BaCN2 (R-3c): calculated and measured properties

Lattice constant a: calculated: HSE06 15.07 Å | measured: 15.282 Å (rhombohedral, powder, hexagonal setting, diffraction)
Lattice constant c: calculated: HSE06 7.431 Å | measured: 7.013 Å (rhombohedral, powder, hexagonal setting, diffraction)